Calculated properties

| Compound | Symmetry | Case | Functional | Remark | Result | measured |
|---|---|---|---|---|---|---|
| ordered GaP0.4As0.6 | Imm2 | (100) facet, 7.9 Å film | r2SCAN meta-GGA | doubtful: the k-points may have missed a band edge, or a crossing of bands | electron affinity 3.95 eV | - |
| HfTa2C3 | P-3m1 | (10-10) surface, 8.3 Å film | DFT (PBE) | - | work function 4.48 eV | - |
| Sc3B2AlN6 | Cm | - | DFT (PBEsol) | - | formation energy -1.22 eV per atom | - |
| hexagonal zinc telluride | P63mc | (11-20) facet, 4.4 Å film | HSE06 hybrid DFT | - | calculated band gap 3.51 eV | ZnTe (P63mc): optical gap = 3.13 eV (nanostructure, 1.5 nm, (11-20) face, UV-Vis absorption) |